DFT results

DFT-r2SCAN predicts that the (110) surface of B16BiAs8P7 (space group I-4) (remark: may be polar) has a surface energy σ of 1.78 J m⁻².
an independent-particle absorption spectrum (r2SCAN, shifted to HSE06's gap) predicts that LiMgAlF$_{6}$ (space group P321, trigonal) (gap: HSE06, wavelength: 589, thickness: 500) has a calculated blueshift of the optical absorption onset from the electronic band gap of 0.09 eV, a real part of the complex refractive index at 589 nm of 1.38 and a birefringence at a wavelength of 589 nm of 0.006.
DFT-r2SCAN gives Ba at infinite dilution in Co$_{3}$Pd (space group P6$_{3}$/mmc, hexagonal) a barium heat of solution of 4.61 eV, a solution energy of Ba at the solubility limit of 6.60 eV and a relaxation volume of the Ba solute of 20.3 Å^3.
HSEsol gives LaAgTiO4 (space group P4/nmm) a calculated E$_{g}$^dir of 3.34 eV, a mass density of 6.58 g/cm³ and a formation energy with respect to competing phases of 85 meV per atom.
DFT-HSE06 gives aluminate sodalite Sr$_{4}$Al$_{6}$O$_{12}$Se a formation enthalpy of -3.10 eV per atom.
HSE06+TS (on r2SCAN+rVV10's structures) predicts that CrNbSe$_{5}$ (space group P2$_{1}$/m, monoclinic) (scheme: MBD-FI, parts: layers) has an E$_{exf}$ (HSE06+TS) of 33.89 meV/Å².
the study of adsorption in BEEF-vdW (on RPBE's structures) predicts that the (100) face of Ag$_{3}$Sb (space group Pmmn, orthorhombic) (slab: large) has a standard deviation σ$_{BEEF}$ of the binding energy of adsorbed OOH of 0.37 eV.
r2SCANh gives BeGeAs2 (space group I-42d) an average volume per atom of 19.6 Å³/atom.
When Ni3V2O8 (Cmce) is measured, the volume is 10.74 Å³/atom (diffraction). DFT-r2SCAN gives Ni3V2O8 (space group Cmce) an average volume per atom of 10.5 Å³/atom.
DFT-r2SCAN predicts that Ba2MgAs2 (space group Ibam) has a calculated bandgap of 0.99 eV.
the study of adsorption in HSE06 (starting from r2SCAN's structures) gives the (10-11) face of ordered Hf$_{0.5}$Zr$_{0.5}$ (space group P-6m2, hexagonal) (remark: on one of two sides that nearly tie) a H adsorption energy (HSE06) of -1.25 eV.
Experimentally, PbZrO3 (Amm2) has a volume of 14.36 Å³/atom (diffraction). DFT-HSE06 gives PbZrO$_{3}$ (space group Amm2, orthorhombic) an average volume per atom of 14.6 Å³/atom.